Tl$_{2}$Cu$_{2}$SnTe$_{4}$(120) (Fmm2) | r²SCAN | surface energy 0.23 J/m²
Ca4Al6O12Te (I-43m) | r²SCAN | energy of formation -3.21 eV per atom
RuIrSb4C6O6F26 (P1) | HSE | theoretical least direct gap 2.35 eV
Sr$_{3}$Ta$_{4}$O$_{12}$ (Im$\bar{3}$), neutral $\mathrm{V_{O}}$ | r²SCAN | change of the net moment by a vacancy 0.00 μB
Li$_{2}$In$_{2}$SiSe$_{6}$(110) (Cc) | r2SCAN+rVV10 | surface energy 0.40 J/m²
CrCd7Si8As4P12 (P1) | r2SCANh | volume 21.6 Å³ per atom
trigonal LaO6SbSn (No. 149) | r²SCAN | volume 14.3 Å³ per atom
Sn$_{7}$Ge$_{16}$TaO$_{48}$(001) (C2) | r²SCAN | surface energy 0.83 J/m²
Mn$_{5}$Pd$_{10}$In$_{4}$Sb (R$\bar{3}$m) | r²SCAN | energy of formation -0.54 eV per atom
Y$_{3}$InN(110) (Pm$\bar{3}$m) | r²SCAN | work function 2.71 eV
Ta$_{2}$Be$_{3}$ (P$\bar{3}$m1) | r²SCAN (remark: the magnetic order is undecided) | largest atomic moment 0.16 μB | magnetisation 0.05 T | size of the spin polarisation at Fermi level 15 % | lead of parallel spins over the best other order 0.0 meV per magnetic atom
Ba$_{2}$ZnSe$_{3}$ (Pnma) | HSE | theoretical least direct gap 2.62 eV
Ba$_{7}$SrTi$_{8}$O$_{24}$ (I4mm), $\mathrm{Al_{Ti}}$ | r2SCAN, against HSE06's band edges | defect's donor level, below the conduction-band bottom 2.77 eV | defect's acceptor level, above the valence-band top 0.55 eV | defect's deepest level, from the nearer band edge 0.55 eV
Zr2Nb2C3 (C2/m), (001) surface | r²SCAN | surface energy 2.32 J/m²
GaGeSb (P-3m1), (01-11) surface | r2SCAN+rVV10 | work function 4.96 eV
NbRh (P2/m), (11-2) surface | r²SCAN | surface energy 2.31 J/m²
rock-salt VN (Fm-3m) | r²SCAN | largest atomic moment 1.05 μB | magnetisation 0.00 T | size of the spin polarisation at Fermi level 0.00 % | lead of parallel spins over the best other order -141.1 meV per magnetic atom
YMg3Ru (Pnma), (101) surface, slab: large | BEEF-vdW, on RPBE's structures | adsorption energy of OH by BEEF-vdW -2.10 eV
MgHgCd$_{2}$S$_{4}$ (I$\bar{4}$2m) | r²SCAN | electronic permittivity by r2SCAN 5.48
ThRuSi$_{3}$(100) (I4mm) | r²SCAN | work function 4.00 eV
CaSi(BO$_{3}$)$_{2}$ (R$\bar{3}$) | a hybrid's calculation of manganese's light (HSE06 ΔSCF on r2SCAN+U's structure, scaled to measurement) | energy of Mn²⁺'s emission 2.389 eV
V$_{6}$SiSb (Pm$\bar{3}$) | r²SCAN | theoretical band gap 0.00 eV
SrGa2B2O7 (Cmcm) | r2SCAN+rVV10 | density 4.35 g/cm³ | energy above competing phases 20 meV/atom | cohesive energy 5.99 eV/atom
Sr$_{4}$Al$_{6}$O$_{12}$Se(110) (I$\bar{4}$3m) | r²SCAN | surface energy 1.32 J/m²